[DFT-PBEsol] GaN, -2.25% biaxial strain in the (0001) plane, other dimensions held (remark: doubtful): mean biaxial stress (tension positive) = -11.78 GPa
[rev-vdW-DF2] ZnSe, -0.8% uniaxial strain along [001]: strain energy per atom = 0.202 meV/atom, σ (uniaxial, tension positive) = -0.344 GPa
[DFT (r2SCAN)] rock salt CaS (space group Fm-3m): cell volume per atom = 23.2 A^3/atom [lab value: volume = 23.03 Å³/atom (diffraction)]
[DFT-PBEsol] Au₂S (space group Pn-3m): cell volume per atom = 23.9 A^3/atom [lab value: volume = 21.09 Å³/atom (diffraction)]
[DFT-PBE] CaMgGe₂O₆ (space group R-3): average electron effective mass = 0.41 m₀
[DFT (r2SCAN)] C15 SrRh₂: density of states within about 0.2 eV of the Fermi energy = 1.028 states/eV per atom, intraband plasma frequency ωp (isotropic average) = 4.476 eV, directionally averaged resistivity–mean free path product = 9.468 10⁻¹⁶ Ω m²
[DFT-PBEsol] InAl₂NAs₂ (space group I-4m2), +1% biaxial strain in the (001) plane: cell volume per atom = 19.1 A^3/atom
[DFT (r2SCAN)] BaZn (space group Pm-3m): enthalpy of formation = -0.16 eV/atom
[PET-OMat-S+D3(BJ) (machine-learned potential)] Al2PAs (space group P3m1), +1.2% biaxial strain in the (11-20) plane: strain energy per atom = 3.047 meV/atom, mean biaxial stress (tension positive) = 1.914 GPa
[DFT (r2SCAN)] SiSn (space group P-6m2), -2.4% biaxial strain in the (0001) plane, other dimensions held: average distance from each atom to its closest neighbor = 2.452 angstrom, smallest first-neighbour distance of silicon = 2.348 angstrom, longest Si bond length in the first coordination shell = 2.556 angstrom
[DFT-PBE] IrCu (space group P4/mmm): cell volume per atom = 13.4 A^3/atom
[PET-MAD-S 1.6 (machine-learned potential)] NbMoRuC (space group P-6m2): polycrystalline shear modulus in the Voigt-Reuss-Hill approximation = 103.5 GPa, VRH-averaged elastic modulus E = 274.0 GPa, second-order elastic constant C11 = 430.1 GPa, second-order elastic constant C12 = 135.1 GPa, second-order elastic constant C13 = 183.9 GPa, second-order elastic constant C33 = 483.6 GPa